Computed values

With PBE, we obtain for ordered Mo0.5W0.5O2 in No. 7 (in the HfWO4 lattice) a mean distance to the closest neighbouring atom of 2.051 Å and a mean distance between the molybdenum site and the 7 closest atoms of 2.137 Å.
Calculations on Sn3V2S2Se8 in P3m1 with PBE+D3(BJ) yield a volume of 22.5 Å3/atom.
When Bi2Se3 (R-3m) is measured, the volume is 28.38 Å³/atom (diffraction). Calculations on rhombohedral Bi2Se3 in No. 166 with LDA yield a volume of 27.0 Å3/atom.
Calculations on Zn8PdV3 in No. 123 with optB86b-vdW (remark: not the ground state; doubtful: it includes the strain energy of another functional's geometry) yield a ΔHf of -0.06 eV/atom.
With PBEsol, we obtain for Ni3Pd in Pm-3m (on the lattice of PdPt3) an elastic stiffness constant C44 of 42.50 GPa, a highest spin magnetic moment among all atomic sites of 0.794 Bohr magnetons, a Poisson's ratio (Voigt–Reuss–Hill average) of 0.159, a longitudinal sound speed in the polycrystalline material of 3.329 km s⁻¹, a polycrystalline transverse sound velocity of 2.119 km s⁻¹ and a Debye characteristic temperature from elastic data of 282.1 K.
With MACE-MPA-0 (machine-learned potential), we obtain for ordered W0.5Mo0.5N in No. 44 (+0.5% uniaxial strain parallel to [010]) an E_strained − E_unstrained of 0.643 meV atom⁻¹ and a uniaxial stress σ (positive in tension) of 4.143 GPa.
With PBEsol, we obtain for Zn2CdMgS4 in No. 156 (under biaxial strain of +0.5% in the (0001) plane) an E_strained − E_unstrained of 0.276 meV atom⁻¹ and a mean in-plane stress (negative in compression) of 0.562 GPa.
With r²SCAN, we obtain for HfSnO2S in No. 123 a conduction-band effective mass of 0.14 m_0.
Calculations on PbSi4C5 in No. 160 with GFN1-xTB (tight binding) (remark: without LO-TO splitting) yield a maximum zone-center phonon frequency (no LO-TO splitting) of 866 cm⁻¹.
With PBE, we obtain for TaNbP2 in Pmm2 a volume of 16.0 Å3/atom.
Calculations on SrCd4S5 in R-3m (at 6 GPa) with PBEsol yield a conduction-band effective mass of 0.26 m_0.
Experimentally, Ga2O3 (R-3c) has a band gap of 5.1 eV (α, corundum). Calculations on alpha-Ga2O3 in No. 167 with HSE06+D3(BJ) yield a calculated band gap of 4.57 eV.
Calculations on ordered VSn0.5Ge0.5 in No. 47 (P = 12 GPa) with BLYP yield an average DOS within approximately ±0.2 eV of the Fermi level of 0.802 states/eV per atom and a mean magnitude of the group velocity on the Fermi surface of 3.774 10⁵ m/s.
Calculations on BiNiSc in No. 216 (in the YNiBi lattice) with HSE06 yield a calculated Eg^dir of 0.947 eV and a highest spin magnetic moment among all atomic sites of 0.000 Bohr magnetons.
Calculations on spinel CdY2S4 in No. 227 ((001)-plane biaxial strain: +1%, cell clamped out of plane) with PBEsol yield a conduction-band effective mass of 0.22 m_0.
With rev-vdW-DF2, we obtain for AlGa3B2N6 in No. 38 (P = 2 GPa) a lattice parameter a of 6.276 Å, a b-axis length of 2.889 Å, a lattice constant c of 15.75 Å, a volumetric mass density of 3.975 g/cm³, a mean distance to the closest neighbouring atom of 1.634 Å and a shortest bond length from Al to its first coordination sphere of 1.767 Å.
With SCAN, we obtain for MoNb in No. 65 (under biaxial strain of +1.5% in the (100) plane) an average DOS within approximately ±0.2 eV of the Fermi level of 0.630 states/eV per atom, a mean magnitude of the group velocity on the Fermi surface of 7.472 10⁵ m/s, an E_strained − E_unstrained of 9.343 meV atom⁻¹ and a mean in-plane stress (negative in compression) of 5.927 GPa.
As measured, Ti (P63/mmc) has a density of 4.5 g/cm³ (wire). As measured, Ti (fcc, Fm-3m) has a = 4.116 Å (film, nanostructure, nanocrystalline, ECR plasma sputtered on NaCl, X-ray and electron diffraction). With PBE, we obtain for Ti in No. 225 a volumetric mass density of 4.590 g/cm³, a mean distance to the closest neighbouring atom of 2.904 Å, a lattice parameter a of 4.107 Å and a mean distance between the titanium site and the 12 closest atoms of 2.904 Å.
As measured, CdSe (F-43m) has a band gap of 1.7 eV (sphalerite, 300 K, direct). With GW (G0W0 from PBE), we obtain for sphalerite-type CdSe a calculated Eg^dir of 1.134 eV.
Calculations on NbBiO4 in No. 65 with PBE yield a directionally averaged hole effective mass (harmonic mean) of 0.346 m_0.
Calculations on Hg3S2Se in No. 146 with PET-MAD-S 1.6+D3(BJ) (machine-learned potential) yield a lowest zone-center optical phonon frequency (negative if imaginary) of 18.45 cm⁻¹.
Calculations on Ga3Sc3YN7 in No. 160 with BLYP yield a conduction-band effective mass of 0.40 m_0.
With LDA, we obtain for ordered Ga0.75Al0.25P in No. 156 (+2% uniaxial strain parallel to [0001]) a calculated band gap of 1.22 eV.
Calculations on Sc2YLaO6 in No. 123 with PBEsol yield a directionally averaged hole effective mass (harmonic mean) of 0.692 m_0.
Calculations on Sn2TiSiO8 in No. 35 with PBEsol yield a conduction-band effective mass of 1.33 m_0.
Calculations on MoW2TaSe8 in No. 25 with GFN1-xTB (tight binding) yield a volume of 18.8 Å3/atom.
As measured, V2MgO6 (monoclinic brannerite-type, C2/m) has a highest zone-centre phonon of 922 cm⁻¹ (powder, 300 K, Raman). With PBE, we obtain for V2MgO6 in No. 12 (remark: without LO-TO splitting) a maximum zone-center phonon frequency (no LO-TO splitting) of 991 cm⁻¹.
With PBEsol, we obtain for Au3IrN in No. 221 a ΔHf of 1.05 eV/atom.
With PBEsol, we obtain for SnTiGe2O8 in No. 65 a volume of 10.4 Å3/atom.
Calculations on Bi2Mg2Ca in No. 164 (under biaxial strain of +1% in the (0001) plane) with r²SCAN (remark: doubtful) yield a conduction-band effective mass of 0.30 m_0.
With PBE0@PBE, we obtain for AuAgO in No. 67 (+0.8% uniaxial strain parallel to [100]) a calculated Eg^dir of 2.414 eV.
With SCAN, we obtain for SiPb in No. 216 a ΔHf of 0.39 eV/atom.